Calculated properties

compound & space group & system & functional & remark & result & expt. \\
\hline
FePt & - & thin film exposing the (110) face, approx. thickness 8 Å, Co instead of the outermost Fe & WC & - & density of electronic states g(E) within roughly 0.2 eV on either side of the Fermi level 1.079 states/eV per atom; DOS spin polarization near E$_F$ -47.34 %; maximum local spin moment 2.951 μB & - \\
Hf$_3$Ti$_2$N$_5$ & C2/m & - & r²SCAN & - & density of electronic states g(E) within roughly 0.2 eV on either side of the Fermi level 0.385 states/eV per atom & - \\
gamma-Si$_3$N$_4$ & Fd$\bar{3}$m & - & MACE-MPA-0 (machine-learned potential) & - & cell volume per atom 8.5 A^3/atom & Si3N4 (P63/m): volume 10.39 Å³/atom (200 K, diffraction) \\
B1 PbS & - & S$_{i}^{0}$, cell size N$_{atoms}$ = 32 & TPSS & - & calculated widest band gap in the vicinity of the Fermi level 0.442 eV; calculated HOMO-LUMO gap 0.442 eV & undoped PbS (Fm-3m): band gap 0.4 eV (298 K) \\
Mg2Zn2SSeTe2 & Pm & - & PET-OMat-S (machine-learned potential) & - & cell volume per atom 27.4 A^3/atom & - \\
HfZrSeS$_3$ & - & isolated sheet & PET-OMAD-S+D3(BJ) (machine-learned potential) & - & E$_{mix}$ (reference: HfZrSe$_4$ and HfZrS$_4$ sheets of the same type) 0.188 meV atom⁻¹ & - \\
Ni$_2$PdSb$_4$ & C2/m & - & GGA-PBEsol & - & average distance between Ni and its 8 nearest neighbours 2.685 Å; average distance between Pd and its 8 nearest neighbours 2.765 Å & - \\
(11$\bar{2}$0)-oriented AuCoAs$_2$ surface & P$\bar{3}$m1 & d$_{slab}$ = 7.7 Å & GGA-PBEsol & doubtful: it includes the strain energy of another functional's geometry & surface energy 0.87 J/m2 & - \\
PtPdSi$_2$ & Pmn2$_1$ & V$_{Si}^{0}$ (site 2 of 2), 32-atom supercell, +1.6% in-plane biaxial strain, (001)-oriented in the ordered crystal's frame, pure-element reservoirs & LDA & - & defect formation energy 1.37 eV & - \\
MoSSe & Pm & - & PBE+D3(BJ) & - & cell volume per atom 18.5 A^3/atom & - \\
HfZrO$_4$ & Pc & V$_{O}^{0}$ (site 1 of 4), cell size N$_{atoms}$ = 24 & HSE06@PBE & - & calculated widest band gap in the vicinity of the Fermi level 3.862 eV; calculated HOMO-LUMO gap 1.619 eV & - \\
monoclinic HfO2 & P21/c & neutral H interstitial, 24-atom cell, O-rich & GGA-PBE & - & defect formation energy 2.55 eV & - \\
alpha-AuTi3 & Pm-3m & (111) surface, 11.6 Å film & GGA-PBEsol & - & E$_{vac}$ − E$_F$ 4.37 eV & - \\
W$_3$Mo$_2$ & Fmmm & - & GGA-PBEsol & - & density of electronic states g(E) within roughly 0.2 eV on either side of the Fermi level 0.535 states/eV per atom & - \\
(11$\bar{2}$0)-oriented TaGe$_2$Sb surface & R3m & d$_{slab}$ = 5.5 Å & r²SCAN & - & density of electronic states g(E) within roughly 0.2 eV on either side of the Fermi level 0.581 states/eV per atom & - \\
(11$\bar{2}$0)-oriented InAl$_2$AsSb$_2$ surface & P3m1 & d$_{slab}$ = 4.4 Å & GGA-PBE & - & electron affinity 3.68 eV & - \\
(1 1 0)-oriented B1 SrS surface & - & d$_{slab}$ = 6.4 Å & GGA-PBE & - & surface energy 0.88 J/m2 & - \\
SiO$_2$ & C2 & - & GGA-PBE & - & calculated widest band gap in the vicinity of the Fermi level 5.677 eV; calculated HOMO-LUMO gap 5.677 eV & SiO2 (phase not stated): band gap 9.0 eV (300 K) \\
(1 0 0)-oriented Cu$_3$BrI$_2$ surface & Imm2 & d$_{slab}$ = 8.5 Å & GGA-PBE & - & calculated minimum vertical band gap 1.500 eV & - \\
SnGe$_2$SiO$_8$ & Pm & - & rVV10 & - & hole effective mass (harmonic mean over directions) 1.419 m_0 & - \\
HfTi$_4$N$_5$ & R$\bar{3}$m & - & r²SCAN & - & unit cell dimension a 3.046 Å; cell length c 37.09 Å & - \\
(0 0 1)-oriented rock-salt SnTe surface & Fm$\bar{3}$m & d$_{slab}$ = 9.4 Å & revPBE & doubtful: it includes the strain energy of another functional's geometry & surface energy 0.13 J/m2 & - \\
rutile MgF2 & P42/mnm & - & r²SCAN & - & unit cell dimension a 4.605 Å; cell length c 3.035 Å; crystallographic density D$_x$ 3.215 g/cm3; average distance from each atom to its closest neighbor 1.972 Å; shortest interatomic distance 1.972 Å & a = 4.621 Å (tetragonal), density 3.18 g/cm³ (Irtran-1) \\
Cs$_2$S$_3$ & Cmc2$_1$ & As$_{S}$ (7-fold site), As doping level: 5.56% & PBEsol0 & - & calculated HOMO-LUMO gap 2.278 eV; net spin magnetisation per cell 1 μB; maximum local spin moment 0.302 μB & - \\
(0 1 0)-oriented Al$_4$AsSb$_3$ surface & Cm & d$_{slab}$ = 6.4 Å & GGA-PBEsol & - & average distance from each atom to its closest neighbor 2.562 Å; extent of the slab's atomic coordinates along the surface normal 4.926 Å; shortest interatomic distance 2.437 Å & - \\
(0 0 1)-oriented WSBr surface & F$\bar{4}$3m & d$_{slab}$ = 15.1 Å & LDA & - & electron affinity 4.38 eV & - \\
rock-salt ZrC & Fm-3m & O substituting for C, 1 in 16 & MACE-MPA-0 (machine-learned potential) & - & substitutional energy -4.04 eV & - \\
GeC & P6$_3$/mmc & isolated sheet, 5 ML & rev-vdW-DF2 & - & electron affinity 4.56 eV & - \\
Si$_2$GeO$_6$ & C2 & B$_{Si}$, on 1 of 8 sublattice sites & vdW-DF-C09 & - & net spin magnetisation per cell 1 μB; maximum local spin moment 0.240 μB & - \\
PdNiGeSi & P2$_1$/m & - & PET-OMat-S (machine-learned potential) & - & E$_{form}$ -0.42 eV per atom & - \\
TaC & - & thin film exposing the (001) face, approx. thickness 13 Å, Mo instead of the outermost Ta & GGA-PBE & - & density of electronic states g(E) within roughly 0.2 eV on either side of the Fermi level 0.429 states/eV per atom & - \\
TaMoSe4 & Cm & - & SevenNet-l3i5 (machine-learned potential) & doubtful: it includes the strain energy of another functional's geometry & E$_{form}$ -0.72 eV per atom & - \\